CsRbBi2S4 [C2], (100) facet, 15.7 Å thick film by mBEEF → VBM depth below vacuum 4.83 eV
BeCd3S2Te2 [R3m], (11-20) facet, 10.5 Å thick film by r2SCAN → VBM depth below vacuum 5.67 eV
RbSrSb [P4/nmm], (100) facet, 14.0 Å thick film by LAK → VBM depth below vacuum 3.37 eV
Hf2N2O [P2_1/m], (010) facet, 6.8 Å thick film by HSE06 → VBM depth below vacuum 4.89 eV
tin(II) iodide [C2/m], two-dimensional crystal, 2 monolayers by optB88-vdW → VBM depth below vacuum 6.02 eV [lab value: SnI2 (C2/m): ionisation energy 5.64 eV (film, UPS)]
ilmenite-type ZnGeO3 [R-3], (10-11) surface, 4.1 Å film by r2SCAN → VBM depth below vacuum 6.76 eV
NbSe2I2, two-dimensional crystal by r2SCAN → VBM depth below vacuum 5.47 eV
MgV2O2F8, neutral Vac_{F} (site 2 of 3) in a sheet, periodic cell with 26 atoms by r²SCAN+D3(BJ)-ATM (remark: doubtful) → VBM depth below vacuum 6.68 eV
Al2GaB3N6 [P31m], (10-10) facet, 4.3 Å thick film by LDA → VBM depth below vacuum 5.21 eV
BeZnS2 [Pmc2_1], (010) facet, 12.5 Å thick film by r²SCAN+D3(BJ) → VBM depth below vacuum 6.24 eV
BaCaCdPAs [Cmc21], (110) surface, 12.7 Å film by BEEF-vdW → VBM depth below vacuum 3.27 eV
Sr4PbSe5 [I4/m], (100) facet, 4.9 Å thick film by HISS+SOC → VBM depth below vacuum 4.55 eV
stannite Cu2HgSiTe4 [I-42m], (100) facet, 9.1 Å thick film by HSE06 → VBM depth below vacuum 5.19 eV
SrSnS2 [Pmn2_1], (100) facet, 10.4 Å thick film by HSE12 → VBM depth below vacuum 4.15 eV
BeZnSn2As4 [I-4], (100) facet, 14.3 Å thick film by PBEsol+D3(BJ) → VBM depth below vacuum 4.89 eV
FrCrSe2, film with its surfaces parallel to the (11-20) planes, film thickness ~8 Å, plane indexed on the ordered lattice, Na replacing the outermost Fr atoms by r2SCAN → VBM depth below vacuum 4.18 eV